Computed values

trigonal AlGa4BAs6 [P3m1, No. 156] | r²SCAN (remark: without LO-TO splitting) | highest zone-center phonon frequency 637 cm⁻¹
cubic CoFeTiSi [F-43m, No. 216], +0.75% (001) biaxial strain | MACE-MPA-0 (machine-learned potential) (remark: without LO-TO splitting) | highest zone-center phonon frequency 348 cm⁻¹
TiAu4Al [Cmmm] | EAM (force field) (remark: without LO-TO splitting) | highest zone-center phonon frequency 206 cm⁻¹
LiInTe2 [P-3m1], -1.5% uniaxial strain along [11-20] | PET-OMat-S (machine-learned potential) (remark: without LO-TO splitting) | highest zone-center phonon frequency 216 cm⁻¹
monoclinic CdAuI3 [C2/m, No. 12] | SevenNet-0+D3(BJ) (machine-learned potential) (remark: doubtful: it relaxed to a cell whose proportions differ from the given one's by over 8%; without LO-TO splitting) | highest zone-center phonon frequency 140 cm⁻¹
hexagonal BiNaK2 [P6_3/mmc, No. 194], -2% (0001) biaxial strain | MACE-MPA-0 (machine-learned potential) (remark: without LO-TO splitting) | highest zone-center phonon frequency 146 cm⁻¹
TiMo2Sb [Ama2] | GGA-PBEsol (remark: without LO-TO splitting) | highest zone-center phonon frequency 292 cm⁻¹
hexagonal MoTaN2 [P-6, No. 174] | GGA-PBEsol (remark: without LO-TO splitting) | highest zone-center phonon frequency 689 cm⁻¹
rhombohedral NiTaSi4 [R-3m, No. 166] | PET-OMAD-S (machine-learned potential) (remark: without LO-TO splitting) | highest zone-center phonon frequency 399 cm⁻¹
rhombohedral Al3GaInN5 [R3m, No. 160] | GGA-PBEsol (remark: without LO-TO splitting) | highest zone-center phonon frequency 831 cm⁻¹
MgCdZn2Se2S2 [C2], -0.75% biaxial strain in the (001) plane | GGA-PBEsol (remark: without LO-TO splitting) | highest zone-center phonon frequency 358 cm⁻¹
tetragonal MgO [P4_2/mnm, No. 136] | r²SCAN (remark: without LO-TO splitting) | highest zone-center phonon frequency 626 cm⁻¹ [expt.: MgO (rocksalt, Fm-3m): highest zone-centre phonon 401 cm⁻¹ (powder, IR absorption)]
tetragonal Cd2MgS3 [I-4m2, No. 119] | PET-OMAD-S (machine-learned potential) (remark: without LO-TO splitting) | highest zone-center phonon frequency 344 cm⁻¹
LaLiBi2 [P4/nmm], on the lattice of LaPdBi2 | r²SCAN (remark: without LO-TO splitting) | highest zone-center phonon frequency 368 cm⁻¹
tetragonal Ti5TaC3N3 [P4mm, No. 99] | GGA-PBEsol (remark: without LO-TO splitting) | highest zone-center phonon frequency 677 cm⁻¹
Pt5Au [P4/mmm] | GGA-PBEsol (remark: without LO-TO splitting) | highest zone-center phonon frequency 191 cm⁻¹
orthorhombic TlLi2Cl3 [Immm, No. 71] | PET-MAD-S 1.6 (machine-learned potential) (remark: without LO-TO splitting) | highest zone-center phonon frequency 345 cm⁻¹
rhombohedral Mg6SeTe5 [R3, No. 146] | r²SCAN (remark: without LO-TO splitting) | highest zone-center phonon frequency 279 cm⁻¹
LaScGa2 [P4/mmm], +0.5% uniaxial strain along [001] | r²SCAN (remark: without LO-TO splitting) | highest zone-center phonon frequency 201 cm⁻¹
rhombohedral OsCsF6 [R-3m, No. 166] | SevenNet-l3i5 (machine-learned potential) (remark: without LO-TO splitting) | highest zone-center phonon frequency 636 cm⁻¹
cubic SnCoMnTi [F-43m, No. 216], -1.5% (001) biaxial strain | HISS (remark: without LO-TO splitting) | highest zone-center phonon frequency 319 cm⁻¹
trigonal WZnF6 [P312, No. 149] | LDA (remark: doubtful: a missing or small moment may come from starting with too little spin, or none; without LO-TO splitting) | highest zone-center phonon frequency 632 cm⁻¹
HfRu4VN6 [P3m1] | PET-OMat-S (machine-learned potential) (remark: without LO-TO splitting) | highest zone-center phonon frequency 604 cm⁻¹
monoclinic InCdCsBr2Cl4 [C2, No. 5], constrained to the CsZnInBr2Cl4 lattice | r²SCAN (remark: without LO-TO splitting) | highest zone-center phonon frequency 270 cm⁻¹